## CsNbF6 (cesium hexafluoroniobate) in #148, under uniaxial strain of -1.5% in the [0001] direction, other dimensions fixed
PBEsol results
static dielectric constant: 7

## chalcopyrite magnesium silicon nitride, +2.25% (001) biaxial strain, out-of-plane dimension fixed
PBE results
static dielectric constant: 10
experiment: unstrained MgSiN2 (Pna21): static permittivity 10 (powder)

## zinc-blende germanium carbide, uniaxial [111] strain of +1.2%
PBE results
static dielectric constant: 11

## Ag2SiO3 (silver metasilicate) in #63
PBEsol results
remark: doubtful
static dielectric constant: 10

## MgCdSe2 in R3m, +1% biaxial strain in the (10-10) plane
PBE results
remark: doubtful
static dielectric constant: 9

## Ca2ScTaO6 in Pmm2
PBE results
static dielectric constant: 64

## wurtzite magnesium telluride, -3% biaxial strain parallel to (0001)
PBEsol results
static dielectric constant: 8
experiment: unstrained MgTe (β, wurtzite, P63mc): static permittivity 6.1

## MgZnO2 in R3m, +0.5% biaxial strain in the (0001) plane
PBE results
static dielectric constant: 8

## O8SiZr3 in #215, lattice parameters set to Zr3TiO8 values
PBEsol results
static dielectric constant: 21

## 4H-SnS2 in P63mc
PBE+D3(BJ) results
static dielectric constant: 16
experiment: SnS2 (P-3m1): static permittivity 6.2 (along c, infrared reflectivity)

## MgSe2Zn in #160
PBEsol results
static dielectric constant: 9

## FHMg in #216
PBEsol results
static dielectric constant: 11

## AlGaN5Sc3 in #44, +2.25% biaxial strain parallel to (010)
PBE results
remark: doubtful
static dielectric constant: 70

## Li2S4SnSr in #121, pressurized to 1 GPa
r2SCAN results
static dielectric constant: 10

## AlGaP2 in #115, uniaxial [001] strain of +0.75%
PBEsol results
static dielectric constant: 12

## anatase-type ZrO2 in I41/amd, +3% biaxial strain in the (001) plane, other dimensions held
PBEsol results
static dielectric constant: 22
experiment: ZrO2 (phase not stated): static permittivity 24 (approximate, gate dielectric)

## MgO3Zn2 in #156, pressurized to 4 GPa
PBEsol results
remark: doubtful
static dielectric constant: 8

## Be2IP in #156, lattice parameters set to Be2AsI values
PBE+D3(BJ) results
static dielectric constant: 9

## CdIn4O8Zn in #216
PBE results
remark: doubtful
static dielectric constant: 12

## GaInP2 in #31, -0.75% biaxial strain parallel to (001)
PBE results
remark: doubtful
static dielectric constant: 14

## gamma-germanium nitride in #227
PBEsol results
static dielectric constant: 16
experiment: Ge3N4 (phase not stated): static permittivity 6.5 (film)

## GaP (gallium phosphide) in #166, +1.2% biaxial strain parallel to (0001)
PBEsol results
remark: doubtful
static dielectric constant: 14
experiment: unstrained GaP (cubic, F-43m): static permittivity 11.1

## TeSe5 in P1
PBEsol results
remark: doubtful
static dielectric constant: 40

## chalcopyrite beryllium silicon nitride in #122, uniaxial [001] strain of -1.6%
PBEsol results
static dielectric constant: 9

## zinc-blende lithium iodide
PBEsol results
static dielectric constant: 5
experiment: LiI (Fm-3m): static permittivity 16.85

## antifluorite sodium selenide
PBE results
static dielectric constant: 7

## boehmite (AlHO2) in #36, -0.8% biaxial strain parallel to (010)
PBE+D3(BJ) results
static dielectric constant: 8

## N2NbOSc in #65
PBE results
static dielectric constant: 34

## cubic rubidium cadmium fluoride in #221, shear strain of +2.25% between the [001] and [110] directions
PBEsol results
static dielectric constant: 18

## O3ScY in #8
PBEsol results
static dielectric constant: 36
experiment: O3ScY (amorphous): static permittivity 17 (film)

## rock-salt silver chloride, uniaxial [001] strain of -1.5%
r2SCAN results
static dielectric constant: 11
experiment: unstrained AgCl (cerargyrite, Fm-3m): static permittivity 12.3

## 3R-tungsten disulfide
PBE+D3(BJ) results
static dielectric constant: 12